Calculations on Cd4TeSSe2 [P3m1, #156] (superlattice period 1 + 1) with r2SCAN meta-GGA yield an electron effective mass of 0.10 m0.
Calculations on SiGeTeS3 [P2, #3] (superlattice period 2 + 2) with PET-MAD-S 1.6+D3(BJ) (machine-learned potential) yield a mean atomic volume of 25.4 A^3/atom.
With MACE-MPA-0+D3(BJ) (machine-learned potential), we obtain for antiperovskite SnSr3O a mean atomic volume of 26.5 A^3/atom.
With PET-OMat-S (machine-learned potential), we obtain for alpha-ZrSi [Pnma] a mean atomic volume of 17.7 A^3/atom. In the lab, ZrSi (Pnma) shows a volume of 17.41 Å³/atom (diffraction).